{"formula": "ordered Hf0.5Zr0.5Cl4", "sg": "P-1, No. 2", "case": "(100) biaxial strain, ε∥ = -3.6%, ε⊥ = 0", "xc": "HSE06@PBE", "calculated electronic band gap [eV]": 5.06}
{"formula": "Au2In3Bi", "sg": "R3m, No. 160", "xc": "rSCAN", "mean density of states in a window of roughly ±0.2 eV centred on EF [states/eV per atom]": 0.368}
{"formula": "trigonal Te", "case": "+1.5% [11-20] uniaxial strain, lateral dimensions fixed", "xc": "MACE-MPA-0+D3(BJ) (machine-learned potential)", "remark": "doubtful: it relaxed to a cell whose proportions differ from the given one's by over 8%; without LO-TO splitting", "ω_max(Γ) [cm⁻¹]": 94, "experimental value": "unstrained Te (P3221): highest zone-centre phonon 141 cm⁻¹ (Raman at room temperature)"}
{"formula": "RbFe2In9", "sg": "Cmmm, No. 65", "xc": "DFT-PBE", "enthalpy of formation [eV atom⁻¹]": 0.01}
{"formula": "ordered RuGe0.25Si0.75", "sg": "R3, No. 146", "case": "-1.5% biaxial strain parallel to (0001)", "xc": "WC", "remark": "doubtful: the gap is so narrow that the bands may be crossed or inverted", "calculated electronic band gap [eV]": 0.14}
{"formula": "Hf2TiNiSi4", "sg": "Pm", "xc": "DFT-PBE", "calculated electronic band gap [eV]": 0.00}
{"formula": "PbZn5Se3Te3", "sg": "P3m1, No. 156", "xc": "DFT-PBEsol", "enthalpy of formation [eV atom⁻¹]": -0.43}
{"formula": "CoMnP", "sg": "P-62m, No. 189", "case": "+1.5% [1-100] uniaxial strain, lateral dimensions fixed", "xc": "DFT-PBEsol", "net magnetic moment μ [μB/atom]": 0.99, "experimental value": "unstrained CoMnP (Pnma): saturation moment per atom 1.01 μB (powder, magnetization)"}